## Li7PS2 (space group P3m1, #156)
time-dependent LDA results
main peak position of the TDDFT energy-loss function: 15.7 eV

## Rb2TlSn3F9 (space group Pm, #6)
r2SCAN results
total magnetic moment per atom: 0.00 Bohr magnetons per atom

## rubidium hydrogen selenide (space group Pmc21, #26)
r2SCAN+rVV10 results
total magnetic moment per atom: 0.00 Bohr magnetons per atom

## Sc2Tc (space group I4/mmm, #139)
r2SCAN results
theoretical density: 5.17 g cm⁻³
energy relative to the most stable decomposition products: 9 meV atom⁻¹
total DOS at the Fermi energy: 1.01 per eV per atom

## CdZnTe2 (space group P-4m2, #115), temperature: 300, bands: hse06, carriers: electrons, doping: 19
derived from HSE06 and from r2SCAN's bands fitted to HSE06's (with spin-orbit coupling) results
theoretical Eg (with SOC): 1.51 eV

## Tl2TeBr6 (space group P4/mnc)
HSE06 results
theoretical Eg^dir: 2.84 eV
experiment: optical gap 2.06 eV (optical)

## thorium diantimonide (space group P4/nmm, #129)
r2SCAN results
r2SCAN resistivity of a square wire of width 8 nm at 300 K: 43.2 μΩ cm

## ThPt3 (space group Pm-3m)
r2SCAN results
current spin polarisation (positive for majority spin): 0.0 %

## barium triselenide (space group P-421m, #113)
HSE06 results
theoretical electronic band gap: 1.91 eV
experiment: band gap 1.6 eV (powder, optical absorption edge)

## Si3P2S7 (space group C2)
optB86b-vdW results
total magnetic moment per atom: 0.00 Bohr magnetons per atom

## calcium metagermanate (space group R-3c, #167), start: r²SCAN
GW (G0W0@r2SCAN) results
theoretical electronic band gap: 4.34 eV

## elpasolite Cs2NaScF6 (space group Fm-3m, #225)
r2SCAN results
remark: without LO-TO splitting
maximum zone-center phonon frequency (no LO-TO splitting): 481 cm⁻¹

## CuBe2BS4 (space group I-42m, #121)
r2SCAN results
theoretical density: 3.22 g cm⁻³
energy relative to the most stable decomposition products: 0 meV atom⁻¹
E_coh: 4.52 eV/atom

## LiSbP2Se6 (space group P21, #4)
r2SCAN+rVV10 results
theoretical density: 4.52 g cm⁻³
energy relative to the most stable decomposition products: 17 meV atom⁻¹
E_coh: 3.14 eV/atom

## BiMgSe2I (space group C2/m)
DD-r2SCANH with spin-orbit coupling results
theoretical electronic band gap: 2.01 eV

## cadmium phosphorus triselenide (space group R-3, #148)
r2SCAN+D4 results
theoretical density: 5.04 g cm⁻³
energy relative to the most stable decomposition products: -84 meV atom⁻¹
experiment: density 5.03 g/cm³ (rhombohedral, experimental density)